Computed values

Within r2SCAN meta-GGA, AuSi in #71 is found to have a ρ of 10.23 g cm⁻³, a mean nearest-neighbour distance of 2.466 Å, a length of lattice vector a of 2.752 Å, a cell length b of 4.131 Å, a c-axis lattice parameter of 12.85 Å and a mean bond length between the Au site and its 11 nearest neighbours of 3.098 Å.
Experimentally, FeSb2 (marcasite, Pnnm) has a density of 8.27 g/cm³ (from X-ray cell). iron diantimonide in #140 was studied in DFT (PBEsol), where its ρ equals 8.659 g cm⁻³, its mean nearest-neighbour distance equals 2.775 Å, its length of lattice vector a equals 6.446 Å, its c-axis lattice parameter equals 5.527 Å and its mean bond length between the Sb site and its 15 nearest neighbours equals 3.200 Å.
Within r2SCAN meta-GGA, NbW3Ni2Al6 in R3m is found to have a ρ of 9.198 g cm⁻³, a mean nearest-neighbour distance of 2.507 Å, a length of lattice vector a of 5.023 Å, a c-axis lattice parameter of 22.89 Å, an average distance between W and its 16 nearest neighbours of 2.907 Å and an average distance between Nb and its 16 nearest neighbours of 2.919 Å.
Within r2SCAN meta-GGA, ScAu4Sn in #191 is found to have a ρ of 13.56 g cm⁻³, a mean nearest-neighbour distance of 2.822 Å, a length of lattice vector a of 4.746 Å, a c-axis lattice parameter of 5.974 Å and a mean bond length between the Sc site and its 14 nearest neighbours of 3.078 Å.
Mg2TiGeSe6 in #146 was studied in r2SCAN meta-GGA, where its ρ equals 4.728 g cm⁻³, its mean nearest-neighbour distance equals 2.557 Å, its length of lattice vector a equals 6.579 Å, its c-axis lattice parameter equals 18.08 Å and its mean bond length between the Ti site and its 6 nearest neighbours equals 2.555 Å.
Within DFT (PBEsol), In2SnTe3S2 in #1 is found to have a ρ of 4.584 g cm⁻³, a mean nearest-neighbour distance of 2.599 Å, a length of lattice vector a of 6.815 Å, a cell length b of 7.089 Å, a c-axis lattice parameter of 7.280 Å and an average distance between S and its 2 nearest neighbours of 2.495 Å.
LiZn2AlS4 in #121 was studied in r2SCAN meta-GGA, where its ρ equals 3.107 g cm⁻³, its mean nearest-neighbour distance equals 2.297 Å, its length of lattice vector a equals 5.453 Å, its c-axis lattice parameter equals 10.53 Å and its mean bond length between the Li site and its 4 nearest neighbours equals 2.399 Å.
BaMgCu2 in #166 was studied in r2SCAN meta-GGA, where its ρ equals 4.830 g cm⁻³, its mean nearest-neighbour distance equals 2.762 Å, its length of lattice vector a equals 4.548 Å, its c-axis lattice parameter equals 16.63 Å and its mean bond length between the Cu site and its 10 nearest neighbours equals 2.992 Å.
Within r2SCAN meta-GGA, BaAgCuZn in R3m is found to have a ρ of 6.365 g cm⁻³, a mean nearest-neighbour distance of 2.768 Å, a length of lattice vector a of 4.464 Å, a c-axis lattice parameter of 16.97 Å and a mean bond length between the Ag site and its 6 nearest neighbours of 2.680 Å.
Within r2SCAN meta-GGA, Sr2AuGe in Amm2 is found to have a ρ of 6.223 g cm⁻³, a mean nearest-neighbour distance of 2.924 Å, a length of lattice vector a of 4.611 Å, a cell length b of 4.735 Å, a c-axis lattice parameter of 10.87 Å and a mean bond length between the Au site and its 2 nearest neighbours of 2.631 Å.
Ga2PSb in I-42d was studied in HSE06 hybrid DFT, where its ρ equals 5.003 g cm⁻³, its mean nearest-neighbour distance equals 2.451 Å, its length of lattice vector a equals 5.805 Å, its c-axis lattice parameter equals 11.51 Å and its average distance between P and its 4 nearest neighbours equals 2.389 Å.
LaPtGe2Sn in #107 was studied in r2SCAN meta-GGA, where its ρ equals 8.959 g cm⁻³, its mean nearest-neighbour distance equals 2.704 Å, its length of lattice vector a equals 4.679 Å, its c-axis lattice parameter equals 10.13 Å and its mean bond length between the Sn site and its 5 nearest neighbours equals 2.764 Å.
CaIr2SiPb in #107 was studied in r2SCAN meta-GGA, where its ρ equals 11.04 g cm⁻³, its mean nearest-neighbour distance equals 2.577 Å, its length of lattice vector a equals 4.203 Å, its c-axis lattice parameter equals 11.23 Å and its mean bond length between the Pb site and its 5 nearest neighbours equals 2.757 Å.
Within r2SCAN meta-GGA, Ga5P2As2Sb in #119 is found to have a ρ of 4.963 g cm⁻³, a mean nearest-neighbour distance of 2.435 Å, a length of lattice vector a of 4.013 Å, a c-axis lattice parameter of 28.35 Å and a mean bond length between the Ga site and its 4 nearest neighbours of 2.458 Å.
TiBr2Cl in #1 was studied in r2SCAN+D3(BJ), where its ρ equals 3.822 g cm⁻³, its mean nearest-neighbour distance equals 2.478 Å, its length of lattice vector a equals 6.244 Å, its cell length b equals 6.296 Å, its c-axis lattice parameter equals 7.153 Å and its mean bond length between the Ti site and its 6 nearest neighbours equals 2.526 Å.
When LaRuSi (P4/nmm) is measured, a = 4.211, c = 7.078 Å (diffraction). Within r2SCAN meta-GGA, LaRuSi in #129 is found to have a ρ of 6.872 g cm⁻³, a mean nearest-neighbour distance of 2.649 Å, a length of lattice vector a of 4.248 Å, a c-axis lattice parameter of 7.179 Å and a mean bond length between the Ru site and its 4 nearest neighbours of 2.426 Å.